First-principles data

Within GFN1-xTB (tight binding), In4P3Sb (space group Amm2) is found to have a lowest optical-branch frequency at the BZ center (negative for an imaginary mode) of -31.51 cm-1.
Within PBEsol, a sheet of CuBr is found to have an electron affinity χ of 3.65 eV.
Fe2O6SrZr (space group P4/mmm) was studied in rigid-ion Morse (force field) (remark: without LO-TO splitting), where its ω_max(Γ) equals 885 cm-1.
BiNaS2 (space group I41/amd) was studied in HSE06@PBE, where its calculated bandgap energy equals 1.17 eV. Experimentally, BiNaS2 (alloy, Fm-3m) has a band gap of 1.4 eV (nanostructure, optical absorption).